Computed values

With DFT-r2SCAN, we obtain for La7Co2In3 [Cmmm] a volume per atom of 30 A^3/atom.
Calculations on D019 ZrNi$_3$ [P6$_3$/mmc] with DFT-r2SCAN yield a volume per atom of 13 A^3/atom. In the lab, it shows a volume of 13.13 Å³/atom (diffraction).